First-principles data

| Compound | Symmetry | Case | Functional | Remark | Theoretical Eg [eV] | experiment |
|---|---|---|---|---|---|---|
| Ag9Ni4La11 | Cmmm | - | r2SCAN+rVV10 | - | 0.00 | - |
| Ag3AsSe4 | P-43m | - | r2SCAN | - | 0.00 | - |
| CuTcZr2 | Fm-3m | - | r2SCAN | - | 0.00 | - |
| WLi4O5 | I4 | - | an optimally tuned hybrid with spin-orbit coupling | - | 5.62 | WLi4O5 (P-1): band gap 4.12 eV (powder, UV-Vis diffuse reflectance) |
| InBa2 | Pnma | - | r2SCAN+rVV10 | - | 0.00 | - |
| GaZnPS | R3m | - | TASK | - | 2.87 | - |
| high-temperature tetragonal niobium oxide phosphate | - | - | QSGW | - | 7.19 | - |
| distrontium iridium tetroxide (Sr2IrO4) | Pbam | - | r2SCAN | - | 0.00 | Sr2IrO4 (layered perovskite, K2NiF4 type, I41/acd): band gap 0.7 eV (77 K, scanning tunnelling spectroscopy) |
| BiAu2Tb5 | I4/mcm | - | r2SCAN | 4f levels left out | 0.00 | - |
| BiTi5 | Cmmm | - | r2SCAN+rVV10 | - | 0.00 | - |
| K2P3 | Fmmm | - | HSE06+D3 | - | 1.27 | - |
| ZrPbO4 | I41/a | - | HSE06 | - | 3.03 | - |
| cadmium carbodiimide (CdCN2) | I-42d | - | r2SCAN+rVV10 | - | 2.73 | - |
| NiSnB2O6 | R-3 | - | HSE06 | - | 5.20 | - |
| CaYBiSe4 | Pnma | - | HSE06 | - | 2.39 | - |
| Mg3CdTe4 | P-43m | start: HSE06 | G0W0 from HSE06 with spin-orbit coupling | - | 3.23 | Mg3CdTe4 (alloy, F-43m): band gap 2.8 eV (film) |
| AlSc7Ag8Ba16O32 | I4/mmm | - | HSE06 | - | 3.17 | - |
| BiTl4 | R-3m | - | r2SCAN | - | 0.00 | - |
| ordered Mg0.75Cd0.25S | P-43m | - | HSE06 | - | 3.79 | - |
| SnGa2Te | I-42d | - | G0W0 with spin-orbit coupling | - | 0.36 | - |
| BiMgBaF | P4/nmm | - | HSE06 | - | 1.50 | band gap 0.9 eV (LaOAgS-type (1111) tetragonal, powder, diffuse reflectance) |
| wolframite-type ScTaO4 | P2/c | start: r²SCAN | GW (G0W0 from r2SCAN) | - | 6.32 | - |
| RbCO2N5 | Cc | - | HSE06 | - | 4.27 | - |
| Hg27OS26 | F-43m | - | HSEsol | - | 0.17 | - |
| BiKClF3 | Pbca | - | r2SCAN | - | 5.31 | - |
| pyrargyrite silver orthothioantimonite | - | - | HSE06 | - | 1.65 | band gap 1.91 eV (single crystal, 300 K, optical absorption edge) |
| Al5Sb3Te3 | P2221 | - | HSE06 | - | 1.63 | - |
| ScBiCa2O6 | P21/c | - | HSE06 | - | 3.78 | - |
| silicon(IV) fluoride (SiF4) | I-43m | - | rev-vdW-DF2 | - | 7.67 | - |
| Nb3Sr5O12F | P63/m | - | HSE06 | - | 6.01 | - |
| CuLa2S4 | P21/c | - | DD-RSH-CAM with spin-orbit coupling | - | 2.77 | - |
| CaAl2Si2-type Cd2BaAs2 | - | - | HSE06 with spin-orbit coupling | - | 0.81 | band gap 0.73 eV (powder, photoluminescence) |